1. Sr2ZrSnO6 (Fm-3m): DFT-PBEsol (remark: doubtful) hole mass (harmonic mean over directions) 1.194 m_e
2. orthorhombic In3AuAl2Sb6 (Pmm2): DFT-PBEsol density of states within about 0.4 eV of the Fermi level 0.357 states/eV per atom
3. Ti4Ru5Al (P4/mmm), -2.4% uniaxial strain along [100]: DFT-r2SCAN lattice constant c 15.30 Å, density 8.561 g/cm³, mean distance to the nearest neighbour 2.611 Å, shortest distance from Ru to its first shell of neighbours 2.588 Å, longest distance from Ru to its first shell of neighbours 2.682 Å, mean transverse strain 0.519 %
4. Y3CuSe6 (P-1), +2% uniaxial strain along [001]: DFT-HSE06 (remark: doubtful) theoretical smallest direct gap 0.502 eV
5. rhombohedral Hf2BiN (R3m): RPA@r2SCAN formation energy -0.81 eV/atom
6. monoclinic Ti6Si2BC (C2/m), (001) plane strained biaxially by +2%, remaining dimensions unchanged: DFT-r2SCAN density of states within about 0.2 eV of the Fermi level 0.635 states/eV per atom, energy relative to the unstrained cell 11.61 meV/atom, mean in-plane stress, positive in tension 6.545 GPa
7. Ba2CdN2 (I4/mmm), +0.5% uniaxial strain along [110]: DFT-r2SCAN (remark: doubtful) mean electron effective mass 0.73 m_e
8. hexagonal nickel cyanamide (P6_3/mmc), lattice parameters set to PbCN2 values: r2SCAN+rVV10 largest spin moment on one atom 1.608 μB
9. SnS2, sheet, -1.2% biaxial strain in its plane: DFT-r2SCAN ionization energy 7.02 eV
10. triclinic C22H12Te4 (P-1): HSE06+D3(BJ) (remark: doubtful: it includes the strain energy of another functional's geometry) formation energy 0.18 eV/atom
11. monoclinic C8H12 (C2/c): DFT (LDA) (remark: doubtful) hole mass (harmonic mean over directions) 4.828 m_e
12. trigonal TaNbSi3C5 (P3m1), uniaxially strained by +2% along [1-100]: BEEF-vdW volume 12.2 Å³/atom
13. TiAuNiGa (F-43m), on the lattice of TiPdNiGa: PET-OMat-S (machine-learned potential) elastic constant C11 178.4 GPa, elastic constant C12 190.8 GPa, elastic constant C44 61.71 GPa
14. triclinic CuBiW2O8 (P1), under an applied pressure of 10 GPa: DFT-PBEsol lattice constant a 4.854 Å, lattice constant b 6.391 Å, lattice constant c 5.364 Å, density 9.393 g/cm³, mean distance to the nearest neighbour 1.899 Å, shortest distance from Bi to its first shell of neighbours 2.262 Å; vs experimental value: CuBiW2O8 (P1): a = 6.074, b = 6.083, c = 5.006 Å (crystal structure determination, on the paper's own axes)
15. tetragonal Co2PdGeSi2 (P4/mmm), under an applied pressure of 3 GPa: PBEsol+DMFT theoretical band gap 0.00 eV
16. orthorhombic KLiSeO4 (Imm2), ordered, space group Imm2: DFT-r2SCAN (remark: doubtful: a missing or small moment may come from starting with too little spin, or none) density of states within about 0.4 eV of the Fermi level 0.290 states/eV per atom, energy relative to the F-43m order 252.0 meV/atom
17. trigonal Cd4TaNbO9 (P3c1): DFT-PBEsol hole mass (harmonic mean over directions) 1.878 m_e
18. V6RuPd (Pm-3): OFR2 density of states within about 0.2 eV of the Fermi level 0.816 states/eV per atom
19. trigonal BaPb2Te3 (P-3m1), (0001)-plane biaxial strain: -1%: DFT-HSE06 lattice constant a 4.681 Å, lattice constant c 11.72 Å, density 6.974 g/cm³, mean distance to the nearest neighbour 3.308 Å, shortest distance from Pb to its first shell of neighbours 3.278 Å, longest distance from Pb to its first shell of neighbours 3.280 Å
20. tetragonal Ba2Ag4InGe3 (P-4m2), lattice parameters set to Ba2Ag4InSn3 values: DFT-r2SCAN bulk modulus 32 GPa
21. orthorhombic zirconium triselenide (Cmcm), under an applied pressure of 1 GPa: r2SCAN+D3(BJ) volume 23.7 Å³/atom; vs experimental value: ZrSe3 (P21/m) at ambient pressure: volume = 23.89 Å³/atom (diffraction)
22. hexagonal Y3Ni2ZnAl3 (P-62m): DFT-r2SCAN density 5.238 g/cm³, mean distance to the nearest neighbour 2.724 Å, lattice constant a 7.009 Å, lattice constant c 3.952 Å, mean distance from the Zn site to its 6 nearest neighbours 2.617 Å
23. orthorhombic MnCo4MgAl2 (Pmmm): DFT-HSE06 (remark: doubtful: the cell isn't fully relaxed) formation energy -0.25 eV/atom
24. cubic CoPd7 (Fm-3m): SevenNet-0 (machine-learned potential) volume 15.0 Å³/atom
25. rhombohedral Cd2Zn5S7 (R3m): MACE-MPA-0 (machine-learned potential) elastic constant C44 20.71 GPa, Poisson's ratio (Hill average) 0.324, longitudinal speed of sound in a polycrystal 4.769 km/s, transverse speed of sound in a polycrystal 2.433 km/s, elastic Debye temperature 290.4 K
26. hexagonal GeSc2HfO6 (P-6m2): SevenNet-l3i5 (machine-learned potential) bulk modulus 138 GPa
27. rhombohedral InB4P3Sb2 (R3m), lattice parameters set to InB4P3As2 values: DFT (LDA) density of states within about 0.2 eV of the Fermi level 0.193 states/eV per atom
28. cubic TiCoCuNi (F-43m): RPA@PBEsol (remark: doubtful: it includes the strain energy of another functional's geometry) formation energy -0.06 eV/atom
29. cubic WMnFeGa (F-43m): WC formation energy -0.09 eV/atom
30. triclinic V2MoSe6 (P-1), ordered, space group P-1: PET-MAD-S 1.6 (machine-learned potential) (remark: doubtful: it includes the strain energy of another functional's geometry) formation energy -0.70 eV/atom
31. tetragonal Y4Co3Pt (P4/mmm): MACE-MPA-0 (machine-learned potential) volume 19.6 Å³/atom
32. dolomite CaMgC2O6, +1.6% [11-20] uniaxial strain, lateral dimensions fixed: DFT-r2SCAN (remark: doubtful: two programs disagree under PBEsol) mean electron effective mass 1.61 m_e